| crystal | symmetry | case | measured | functional | remark | result |
|---|---|---|---|---|---|---|
| monoclinic HgCdTeSe | No. 9 | - | - | r2SCAN+rVV10 | - | ΔH_f -0.40 eV atom⁻¹ |
| TaNiB | Cmcm | (111) surface, no spin | - | r2SCAN | - | surface energy per unit area 2.83 J/m2 |
| orthorhombic GdDyC4 | No. 65 | - | - | PBEsol | - | ρ_calc 7.45 g/cm³; formation energy ΔE_cp relative to the most competing phases 69 meV/atom; electronic density of states at the Fermi level N(E_F) 0.28 per eV per atom |
| Sr2FeTaO6 | P21/c | - | Sr2FeTaO6 (alloy, Pnma): band gap 2.08 eV (nanostructure, diffuse reflectance) | r2SCAN+U | - | calculated lowest direct bandgap 2.70 eV; calculated band gap in the presence of spin-orbit coupling 2.64 eV |
| monoclinic Sr15Cu8PdO24 | No. 5 | - | - | r2SCAN+U | the magnetic order is undecided | highest magnetic moment on any atom 1.14 μB; μ_0M_s 0.03 T |
| rhombohedral Mg2Fe2ZrTi(PO4)6 | No. 146 | - | - | r2SCAN+U | - | bulk modulus B_0 130 GPa |
| monoclinic Cd3Ta2O8 | No. 15 | - | - | r2SCAN | - | hydrogenic donor ionization energy E_D 37.2 meV; donor Bohr radius 11.3 Å; static relative permittivity ε_r screening a point charge 17.3 |
| (10-14) ilmenite-type magnesium metatitanate surface | - | - | - | r2SCAN | - | H adsorption energy at an anion site 0.58 eV |
| hexagonal Fe2BP3O12 | No. 176 | - | volume 11.52 Å³/atom (293 K, diffraction) | r2SCAN+U | - | atomic volume 11.6 A^3/atom |
| cubic Ta3Al2N | No. 213 | interstitial S | - | r2SCAN | with the framework broken | binding energy of an extra sulfur atom to the host lattice -3.82 eV |
| (112) tetragonal YCoGa5 surface | No. 123 | - | - | r2SCAN | on (112), with the saddle 0.01 eV below the gas | energy barrier for dissociating gaseous H2O on the surface (r²SCAN) 0.00 eV |
| (12-2) monoclinic HfZrO surface | No. 14 | - | - | r2SCAN | - | surface energy per unit area 2.04 J/m2 |
| (01-1) triclinic Bi8NiIn3Nb4O28 surface | No. 1 | - | - | r2SCAN | - | surface energy per unit area 0.63 J/m2 |
| (10-12) hexagonal Ti3V2Ge3 surface | No. 193 | - | - | r2SCAN | - | surface energy per unit area 2.03 J/m2 |
| (110) tetragonal KGaTe2 surface | No. 122 | - | - | the study of adsorption in HSE06+D4 (starting from r2SCAN's structures) | - | ΔE_H* (HSE06+D4) 0.92 eV |
| β-lutetium pyrosilicate | - | - | - | r2SCAN+U, at the ground state's structure | - | estimated energy of the trivalent cerium 5d state below the bottom of the conduction band 0.56 eV |